Simulation summary

When Ge2 Hf1 O8 Zr1 (space group I-4m2, tetragonal) is calculated with DFT-PBE, the volume is 12 Å³/atom.

When Ge1 N4 Pb1 Si1 (space group I2_12_12_1, orthorhombic) is calculated with DFT-PBEsol (remark: doubtful), the formation energy is -0.1 eV/atom.

When epsilon-indium monoselenide (space group P-6m2, hexagonal) is calculated with PBE+D3(BJ), the volume is 29 Å³/atom.

We ran DFT (LDA) on In4 S1 Se3 (space group P3m1, trigonal) (P3m1 chemical order, 0% hetero-pairs) (remark: doubtful: the gap is so narrow that the bands may be inverted) and found that its electron effective mass is 0.05 m_e.

We ran DFT (LDA) on Ag1 La1 O2 (space group R-3m, rhombohedral) (pressure: 10 GPa) and found that its volume is 17 Å³/atom.

We ran DFT-r2SCAN on As1 B2 Sb1 (space group P-4m2, tetragonal) and found that its volume is 16 Å³/atom.

We ran revTPSS on GeSi5C5Sn (space group P3m1) (-0.5% biaxial strain in the (0001) plane) and found that its density of states within about 0.4 eV of the Fermi level is 0.127 states/eV per atom.

We ran PET-OMat-S (machine-learned potential) on Fe2P-type Pd2Ge ((10-10)-plane biaxial strain: +1.5%) and found that its energy relative to the unstrained cell is 2.540 meV/atom and its mean in-plane stress, positive in tension is 1.680 GPa.

We ran PBE+D3(BJ) on As1 P1 Pb1 Sn1 (space group R3m, rhombohedral) and found that its volume is 32 Å³/atom.

We ran PET-OMAD-S (machine-learned potential) on Nb1 O6 Pb2 Sc1 (space group Amm2, orthorhombic) ((100)-plane biaxial strain: +1%) and found that its energy relative to the unstrained cell is 1.373 meV/atom and its mean in-plane stress, positive in tension is 1.547 GPa.

When ZrSi2O6 (space group C222) (-4.5% biaxial strain in the (100) plane, other dimensions held) is calculated with PET-OMAD-S (machine-learned potential), the energy relative to the unstrained cell is 42.39 meV/atom and the mean in-plane stress, positive in tension is -8.545 GPa.

When ZrHfO4 (space group Cmmm) is calculated with MACE-MPA-0 (machine-learned potential), the volume is 13 Å³/atom.

When Cd4 Hg2 S3 Se3 (space group P3m1, trigonal) is calculated with Stillinger-Weber (force field), the bulk modulus is 58 GPa.

When cristobalite-type aluminum phosphate (space group I-4, tetragonal) is calculated with DFT-r2SCAN, the hole mass (harmonic mean over directions) is 4.394 m_e, the shear modulus (Hill average) is 22.91 GPa, the Young's modulus (Hill average) is 50.59 GPa, the elastic constant C11 is 68.79 GPa and the elastic constant C12 is -28.34 GPa. As measured, AlPO4 (α-quartz type, P3121) has a shear modulus of 33.02 GPa (298 K, Hill average from single-crystal constants, ultrasonic pulse).

We ran DFT-PBEsol on zirconium titanate (space group Cmmm, orthorhombic) ((100)-plane biaxial strain: +1.6%) and found that its lattice constant a is 6.591 Å, its lattice constant b is 6.814 Å, its lattice constant c is 3.157 Å, its density is 4.757 g/cm³, its mean distance to the nearest neighbour is 1.994 Å and its shortest distance from Ti to its first shell of neighbours is 1.948 Å. In experiments on unstrained ZrTiO4 (orthorhombic, Pbcn), the density is 5.15 g/cm³ (theoretical density from unit cell).

We ran DFT-PBE on α-cristobalite-like carbon dioxide and found that its calculated band gap is 6.6 eV.

We ran DFT-PBEsol on a 2D sheet of zirconium diselenide (-2.4% uniaxial strain along the shortest lattice vector) (remark: without LO-TO splitting) and found that its highest zone-center phonon is 263 cm-1.

When aluminum oxychloride (space group Pmmn, orthorhombic) (+2% axial strain in the [100] direction) is calculated with PBE+D3(BJ), the lattice constant a is 3.212 Å, the lattice constant b is 3.611 Å, the lattice constant c is 7.800 Å, the density is 2.879 g/cm³, the mean distance to the nearest neighbour is 2.011 Å and the shortest distance from O to its first shell of neighbours is 1.860 Å. As measured, AlOCl (Pmmn) has a = 3.61, b = 3.62, c = 7.67 Å (diffraction, on the paper's own axes). As measured, unstrained AlOCl (Pmmn) has a density of 2.6 g/cm³ (powder, X-ray density, X-ray diffraction).

When WMoO6 (space group Pmm2) (+1.5% biaxial strain in the (010) plane) is calculated with DFT (LDA) (remark: doubtful: the gap is so narrow that the bands may be crossed or inverted), the calculated smallest direct gap is 0.711 eV.

We ran DFT-PBE on C1 Mo2 N1 Ti4 (space group P-3m1, trigonal) (pressure: 2 GPa) and found that its change in volume is -1.049 %.

When Ta2O5 (space group Cmmm) is calculated with DFT-PBE, the calculated smallest direct gap is 2.769 eV. As measured, Ta2O5 (Amm2) has a band gap of 4.0 eV (powder, diffuse reflectance).

We ran GFN1-xTB (tight binding) on Ge1 N4 Si2 (space group Pm, monoclinic) (pressure: 1.5 GPa) and found that its volume is 12 Å³/atom.

When hexagonal close-packed rhodium (pressure: 6 GPa) is calculated with DFT-PBEsol, the density of states within about 0.2 eV of the Fermi level is 1.561 states/eV per atom and the mean Fermi velocity is 4.018 10⁵ m/s.

When In1 O7 Sc1 Si2 (space group C2/c, monoclinic) is calculated with DFT (LDA) (remark: doubtful: it includes the strain energy of another functional's geometry), the formation energy is -3.1 eV/atom.